Calculated properties

When Sn3PbO8 [Cmmm] is calculated with hybrid DFT (HSE06), the calculated least direct gap is 1.83 eV and the calculated band gap with spin-orbit coupling is 1.86 eV.
When Sn2TeBr2 [R-3m] is calculated with HSE06+D3, the calculated least direct gap is 1.51 eV, the calculated band gap with spin-orbit coupling is 1.37 eV, the density is 5.44 g/cm³ and the energy above competing phases is 59 meV/atom.
When Na4P2Se6 [P1] is calculated with r2SCAN+rVV10, the calculated least direct gap is 2.56 eV.
When PaAgO3 [Pnma] is calculated with hybrid DFT (HSE06), the calculated least direct gap is 3.82 eV and the calculated band gap with spin-orbit coupling is 3.52 eV.
When AgBa3IO7 [Cmcm] is calculated with hybrid DFT (HSE06), the calculated least direct gap is 2.19 eV and the calculated band gap with spin-orbit coupling is 1.73 eV.
We ran r2SCAN+rVV10 on α-PbO2-type GeO2 [Pbcn] and found that its calculated least direct gap is 2.88 eV. Measurements on GeO2 (rutile, P42/mnm) find a band gap of 4.68 eV.
When CaMo3S4 [P-1] is calculated with hybrid DFT (HSE06), the calculated least direct gap is 2.07 eV and the calculated band gap with spin-orbit coupling is 1.88 eV.
When Au4Si5O12 [I-4] is calculated with hybrid DFT (HSE06), the calculated least direct gap is 4.05 eV, the calculated band gap with spin-orbit coupling is 3.95 eV, the density is 3.29 g/cm³ and the energy above competing phases is 109 meV/atom.
When Mg3B2N4 [Ccce] is calculated with hybrid DFT (HSE06), the calculated least direct gap is 4.26 eV, the density is 1.90 g/cm³ and the energy above competing phases is 101 meV/atom.
We ran hybrid DFT (HSE06) on HfMgCu2O4 [Pnnm] and found that its calculated least direct gap is 3.69 eV and its calculated band gap with spin-orbit coupling is 3.59 eV.
We ran hybrid DFT (HSE06) on monoclinic VLaO4 and found that its calculated least direct gap is 5.25 eV and its calculated band gap with spin-orbit coupling is 5.15 eV. As measured, it has a band gap of 3.4 eV (monoclinic monazite, powder, 300 K, diffuse reflectance).
We ran hybrid DFT (HSE06) on Gd2O2(CO3) [Cmcm] and found that its calculated least direct gap is 5.84 eV.